DFT results

Within HSE06, scandium titanium ruthenium silicide (Sc<sub>2</sub>TiRu<sub>3</sub>Si<sub>3</sub>) [Amm2, no. 38] is found to have a calculated energy band gap of 0.00 eV. lanthanum platinum palladium phosphide (La<sub>2</sub>PtPdP<sub>2</sub>) [P-6m2, no. 187] (ε<sub>biax</sub> = -2% in the (0001) plane) was studied in PBEsol, where its volume equals 20.1 A^3/atom. Within r2SCAN+rVV10, TaIrRhNi intermetallic [Pmmm, no. 47] is found to have a volume of 13.8 A^3/atom. strontium yttrium silver selenide (Sr<sub>2</sub>YAgSe<sub>4</sub>) [P2/m, no. 10] was studied in GW (G₀W₀@HSE06), where its calculated lowest direct band-gap energy E<sub>dir</sub> equals 2.671 eV. Within optB88-vdW, CuInSiS<sub>4</sub> [I-4, no. 82] is found to have a conduction-band effective mass of 0.25 m_0. hafnium tungsten silicide (HfWSi) [Ima2, no. 46] was studied in revTPSS, where its formation energy equals -0.52 eV atom⁻¹. Within SevenNet-0 (machine-learned potential), rocksaline MgMoN<sub>2</sub> (ε<sub>biax</sub> = -3% in the (10-10) plane) is found to have a volume of 9.6 A^3/atom. Experimentally, unstrained MgMoN2 (P63/mmc) has a volume of 9.68 Å³/atom (298 K, diffraction). CN [Pnnm, no. 58] (under biaxial strain of -4.5% in the (010) plane, other dimensions fixed) was studied in HSE06, where its lowest zone-centre optic mode frequency (negative when imaginary) equals 391.1 cm^-1. Within HSE06, MoRu<sub>3</sub> intermetallic [P6<sub>3</sub>/mmc, no. 194] is found to have a volume of 13.7 A^3/atom. Within optPBE-vdW, Ag<sub>2</sub>CdGeTe<sub>2</sub>Se<sub>2</sub> [C2, no. 5] is found to have a volume of 30.5 A^3/atom. Within HSE06, TaV<sub>2</sub>SiC<sub>4</sub> [P3m1, no. 156] (at a pressure of 4.5 GPa) is found to have a density of states N(E) averaged over approximately E<sub>F</sub> ± 0.2 eV of 0.167 states/eV per atom. Within PBEsol, Zr<sub>2</sub>Ga intermetallic [I4/mmm, no. 139] is found to have a formation energy of -0.40 eV atom⁻¹. Experimentally, Zr2Ga (I4/mcm) has a formation enthalpy of -160.2 kJ/mol, or -0.5535 eV/atom (powder, high-temperature direct synthesis calorimetry).